## Rh3W (#194)
MS1 results
density of states N(E) averaged over approximately EF ± 0.4 eV: 0.677 states/eV per atom

## HgCd2Mg3S6 (#156), Au_Hg, 1 in 4
AM05 results
remark: doubtful: the moment doesn't fit the electron count, so bands are partly filled on this k-mesh
net spin magnetisation per cell: 0.555 Bohr magnetons
maximum site-projected spin moment: 0.138 Bohr magnetons

## Ti4CoZn3 (P4/mmm), (110) surface, 10.7 Å film
r2SCAN results
remark: doubtful
surface energy: 1.7 J m⁻²

## SnRbCl2I (#2), neutral V_Cl, 30-atom cell
PBEsol results
computed largest energy gap near the Fermi level: 1.251 eV
computed E_LUMO − E_HOMO: 0.306 eV

## InSbSe3 (Cmc21), sheet, 1 layer
PET-MAD-S 1.6+D3(BJ) (machine-learned potential) results
energy of cleavage: 0.3 J m⁻²

## (100)-oriented HgBa2Sb2 surface (#36), 9.7 Å film
HSEsol results
computed VBM–CBM gap: 1.3 eV

## CdI2-type palladium ditelluride, Ag_Pd, 1 in 9
r2SCAN+rVV10 results
remark: doubtful: it includes the strain energy of another functional's geometry
substitution energy E_sub: 1.2 eV

## AuSnSbTe3 (P21/m), (010) surface, 6.4 Å film
r2SCAN results
remark: doubtful: it includes the strain energy of another functional's geometry
surface energy: 0.2 J m⁻²

## Ru3Ti2Sc (#123)
PBEsol results
density of states N(E) averaged over approximately EF ± 0.4 eV: 0.433 states/eV per atom

## Sb3AsN4O4 (#1)
r2SCAN results
mean interatomic distance between arsenic and its 4 nearest neighbouring atoms: 1.756 angstrom

## NiIr2Sc3 (#123)
LDA (VWN) results
density of states N(E) averaged over approximately EF ± 0.2 eV: 0.443 states/eV per atom

## Mo4S5Se2Te (#6), freestanding sheet, 3 layers
HSE06+D3 results
computed minimum vertical band gap: 1.076 eV

## NaLi2LaBi2 (C2/m), K substituting for Na, 1 in 4
r2SCAN results
unit cell dimension a: 8.402 angstrom
length of lattice vector b: 4.848 angstrom
c-axis lattice parameter: 7.878 angstrom
mean distance between the dopant and its 14 nearest neighbours: 3.401 angstrom
lattice volume change on a per-atom basis: 2.775 %

## Ba3SiO (#74)
TPSSh results
computed largest energy gap near the Fermi level: 0.332 eV
computed E_LUMO − E_HOMO: 0.332 eV
lab value: Ba3SiO (orthorhombic inverse perovskite, Pnma): band gap = 0.62 eV (ceramic, 300 K, diffuse reflectance)

## AgBiCr2O8 (I-4), Mo substituting for Cr (site 1 of 2), 1 in 8
r2SCAN+rVV10 results
substitution energy E_sub: -1.3 eV

## CoCr2 (#139), neutral Cr_Co, 27-atom cell
HSE06 results
density of states N(E) averaged over approximately EF ± 0.4 eV: 0.504 states/eV per atom

## (010)-oriented MoZrGe surface (#62), 3.5 Å film
TM results
density of states N(E) averaged over approximately EF ± 0.2 eV: 0.681 states/eV per atom

## (11-20)-oriented BiHgCsF6 surface (#149), 9.4 Å film
LDA results
computed minimum vertical band gap: 3.242 eV

## WTa2N3 (#143)
HSE06 results
density of states N(E) averaged over approximately EF ± 0.4 eV: 0.304 states/eV per atom

## SnNbK2O6 (#225)
HSE06 results
density of states N(E) averaged over approximately EF ± 0.4 eV: 0.405 states/eV per atom

## (0001)-oriented PtIr2 surface (#164), 20.0 Å film
HISS results
computed VBM–CBM gap: 0.0 eV

## Ni2RuMgC (#123), Co_Ru, 1 in 6
HSE06 results
substitution energy E_sub: 0.9 eV

## Ga4Rh4ZrHf3Mg4 (#215)
WC results
remark: doubtful: it includes the strain energy of another functional's geometry
energy of mixing ΔE_mix (reference states: MgHfRhGa and MgZrRhGa, both in space group F-43m): -0.134 meV/atom

## Cu2ZnSnS4 (I-4), Ag substituting for Sn, 1 in 4
PBEsol results
substitution energy E_sub: 1.7 eV

## Pb3La5Se (#193), neutral V_Pb, 36-atom cell, from the pure elements
r2SCAN results
defect formation enthalpy ΔHf: 3.3 eV

## AlFe3Sc2 (#194), Ta_Sc, 1 in 12
MACE-MPA-0 (machine-learned potential) results
substitution energy E_sub: 0.3 eV

## Zn6Cu5 (#71), neutral V_Zn (11-fold site), 33-atom cell, Cu-rich
PBEsol results
defect formation enthalpy ΔHf: 1.2 eV

## CoTaGe (#216), Ru_Co, 1 in 8
HSE06 results
computed largest energy gap near the Fermi level: 1.271 eV
computed E_LUMO − E_HOMO: 0.000 eV

## (11-20)-oriented Ga2MnMo3C2 surface (#156), 7.5 Å film
HSE06 results
density of states N(E) averaged over approximately EF ± 0.2 eV: 0.287 states/eV per atom
spin polarization around the Fermi energy: 21.10 %
maximum site-projected spin moment: 3.659 Bohr magnetons

## TaTlF6 (#225)
SevenNet-l3i5 (machine-learned potential) results
V/N: 26 A^3/atom

## (010)-oriented Au2SrSiSe4 surface (#23), 7.7 Å film
r2SCAN results
surface energy: 0.4 J m⁻²

## (11-20)-oriented CrMgRbF6 surface (#149), 7.8 Å film
PBEsol+U results
electron affinity: 4.4 eV